| compound | symmetry | case | experiment | functional | remark | result |
|---|---|---|---|---|---|---|
| FeCuAl | P4/nmm, no. 129 | - | - | r2SCAN | - | charge-current spin polarization P_j (majority spin positive) 64 %; smallest principal value of the plasma frequency tensor 5.65 eV; free-carrier plasma frequency along the direction where it is highest 5.96 eV; ρ_0λ 11.0 10⁻¹⁶ Ω m²; resistivity–mean free path product along the most favorable axis 9.9 10⁻¹⁶ Ω m²; ρ_0λ along the worst transport axis 13.8 10⁻¹⁶ Ω m² |
| CaAg2Bi2 | P4/nmm, no. 129 | - | - | r2SCAN+rVV10 | - | ΔE_f -0.3 eV/atom |
| Pr2HoSi2 (301) | P4/mbm, no. 127 | - | - | r2SCAN | - | work function Φ 3.1 eV |
| AlSb15Br48 (22-1) | Cm, no. 8 | - | - | r2SCAN+rVV10 | - | surface energy σ 0.2 J/m2 |
| BiScO4 | P2/c | neutral Sc vacancy, Sc-rich | - | r2SCAN | - | E_f 14.3 eV |
| PrNiB4 | I4/mmm | - | - | r2SCAN | - | incompressibility 188 GPa |
| Hf3GaC2 | P63/mmc, no. 194 | dilute-limit Cr incorporation | - | PBEsol | - | solution energy of Cr 0.81 eV; enthalpy of dissolution per Cr atom at saturation 0.85 eV; V(cell with one Cr solute) − V(pristine cell) -9.9 Å3 |
| Pd3CuGa | Cmcm, no. 63 | - | - | r2SCAN | - | ΔE_f -0.4 eV/atom |
| HfTa5C6 | C2/m, no. 12 | neutral carbon-site vacancy (VC), C-rich chemical potentials | - | r2SCAN | - | E_f 0.7 eV |
| In17RuSe27 | P1, no. 1 | - | - | r2SCAN+rVV10 | the magnetic order is undecided | net magnetic moment μ 0.0 μ_B/atom |
| Ca2Bi10O17 | P1, no. 1 | niobium at the bismuth position (NbBi) | - | the study of a defect in HSE06 (with r2SCAN+rVV10's lattice and size correction) | - | donor ionisation energy E_C − E_D calculated with HSE06 0.05 eV; HSE06 energy separation between the deepest defect level and the nearest band edge 1.22 eV |
| Zr2Si | I4/mcm | (312) surface | - | r2SCAN+rVV10 | - | work function Φ 3.8 eV |
| K2SnTe2 | Cmc21 | - | - | r2SCAN+rVV10 | - | theoretical energy band gap 1.4 eV |
| Er2Mg3In3 | Pmmm, no. 47 | - | - | r2SCAN+rVV10 | 4f moments left out | net magnetic moment μ 0.0 μ_B/atom |
| Ba5(BO3)3F | Pnma, no. 62 | - | optical gap 5.3 eV (orthorhombic, Sr5(BO3)3F type, single crystal, 300 K, optical absorption) | HSE06 | - | theoretical minimum direct energy gap 5.68 eV |
| Bi25AlO40 | P23 | no spin | - | r2SCAN | - | ΔE_f -1.3 eV/atom |
| ZrCo5Si3 | P63/m, no. 176 | - | - | r2SCAN | - | modulus of rigidity 105 GPa; tensile modulus 271 GPa |
| Ba3Sn2 | P4/mbm | (201) surface | - | r2SCAN+rVV10 | - | surface energy σ 0.6 J/m2 |
| Gd3InSi | Cmmm | (311) surface | - | r2SCAN | - | surface energy σ 1.1 J/m2 |
| Pt7Ge (111) | Fm-3m, no. 225 | - | - | r2SCAN | - | H adsorption energy (r2SCAN) -0.54 eV |
| Y2ScGa3O9 (11-20) | P63cm, no. 185 | - | - | r2SCAN | - | surface energy σ 0.9 J/m2 |
| Ba12PtAu6 (21-31) | R-3, no. 148 | - | - | r2SCAN | - | surface energy σ 0.3 J/m2 |
| La3MgAlS7 | P63, no. 173 | - | - | r2SCAN | - | m_e* 1.15 mₑ |
| Cu2MgSiS4 | Pmn21, no. 31 | gap: HSE06, wavelength: 589, thickness: 500 | - | r2SCAN with independent particles and HSE06's gap, at long wavelengths | - | independent-particle refractive index in the long-wavelength limit 2.39; Δn(ω→0) in the IPA 0.057 |
| L10 CoPt | P4/mmm, no. 123 | - | - | r2SCAN | - | minimum site-exchange energy of two unlike atoms 0.51 eV |
| NaMnVO4 | Pnma | - | - | r2SCAN+U | - | modulus of rigidity 37 GPa; tensile modulus 96 GPa |
| Ba3In2O6 | I4/mmm, no. 139 | - | band gap 2.8 eV (tetragonal, powder) | HSE06 with spin-orbit coupling | - | theoretical energy band gap 2.1 eV |
| Cu2InGaTe4 | I-4, no. 82 | - | - | DD-r2SCANH with spin-orbit coupling | - | DD-r²SCANH E_g(min. direct) − E_g(fundamental) 0.00 eV |
| Sn3Sb4 | R-3m, no. 166 | - | - | r2SCAN+rVV10 | - | modulus of rigidity 30 GPa; tensile modulus 73 GPa |
| Mg18Zn17SnSe18S18 | P3m1, no. 156 | - | - | r2SCANh | - | theoretical band gap including spin-orbit coupling 1.85 eV; mass per unit volume 3.67 g/cm3; energy above the lowest-energy combination of other phases 45 meV per atom |
| Mn2Fe3Al3 | Immm, no. 71 | - | - | r2SCAN | - | theoretical energy band gap 0.0 eV |
| 6H-SiC | P63mc, no. 186 | manganese at the silicon position (MnSi) | - | the study of a defect (r2SCAN, along one configuration coordinate) | - | FWHM of the defect emission band at 300 K 0.40 eV; defect electron-phonon coupling strength (Huang-Rhys S) 3.7 |